Simulation summary

CoMn in R-3m by DFT (PBEsol) (remark: doubtful) => mean atomic volume 10 Å³/atom
LaYAl2O6 in P4/mmm by MACE-MPA-0 (machine-learned potential) => mean atomic volume 11 Å³/atom
Ta2Se3S in P3m1, #156 by rev-vdW-DF2 => mean atomic volume 21 Å³/atom
K2TaNbO6 in Fm-3m, #225 by SevenNet-l3i5+D3(BJ) (machine-learned potential) => mean atomic volume 13 Å³/atom
cubic Ag2O by DFT (PBE) => mean atomic volume 19 Å³/atom; vs measured: volume 17.50 Å³/atom (diffraction)
VW in Cmmm by DFT (PBE) => mean atomic volume 15 Å³/atom
BiSb3STe5 in Cm, #8 by PBE+D3(BJ) => mean atomic volume 30 Å³/atom
AuCuSnBi in P3m1, #156 by DFT (PBE) => mean atomic volume 23 Å³/atom